compound	symmetry	case	functional	volume [Å³ per atom]	measured
Cs₂KAlCl₆	Fm3̄m	-	LDA	27.3	-
Zr₃Cu₄Si₂	P6̄2m	-	HISS	15.4	volume = 15.55 Å³/atom (diffraction)
Fr₂WOCl₅	I4mm	under biaxial strain of +3% in the (001) plane	SG4	32.3	-
CsRbGe₂F₆	Pm	-	PBEsol	21.0	-
Zr3Cu4Ga2	P-62m	-	PET-MAD-S 1.6 (machine-learned potential)	15.9	-
TlSbS₃	Cmc2₁	-	optB86b-vdW	24.3	-
Al5P3As2	Imm2	at 2 GPa	PBEsol+D3	20.7	-
WSi	P4/nmm	ε_[100] = +1%, uniaxial	LDA	13.8	-
Hf₂Ti₂Ru	R3̄m	-	r2SCAN+rVV10	17.8	-
Pb₃CdSnTe₅	R3m	-	rev-vdW-DF2	33.9	-
In3GaAlP5	Cm	-	PBEsol	23.2	-
TiHfNi	Fmmm	-	r2SCAN	16.2	-
La₂SbTe	C2/m	-	r2SCAN	34.7	-
NaCu2VSe4	P-42m	-	mBEEF	27.6	-
Mg2Hf2GeO8	C2	-	MACE-MPA-0+D3(BJ) (machine-learned potential)	11.9	-
Re₃Ag	Cmmm	-	r2SCAN	15.5	-
Nb₄Cu	Fmmm	-	PET-OMat-S (machine-learned potential)	17.2	-
Ti₃Nb₃W₂Al₄	I4/mmm	-	MACE-MPA-0 (machine-learned potential)	16.6	-
TiAs₂S₆	R3	under biaxial strain of +0.75% in the (0001) plane	rVV10	24.7	-
Ca2V2O7	P-1	-1% biaxial strain in the (001) plane	r2SCAN	13.0	-
alpha-cadmium sulfate	Pmn2₁	at 8 GPa	LDA	10.7	CdSO4 (Pmn21) at ambient pressure: volume = 12.12 Å³/atom (diffraction)
AlGaP2	P-4m2	4 + 4 superlattice	r2SCAN	20.4	-
PtTeCl₂	P1̄	-	r2SCAN+rVV10	24.5	-
Ba₂AlSi	Amm2	-	SevenNet-0 (machine-learned potential)	34.8	-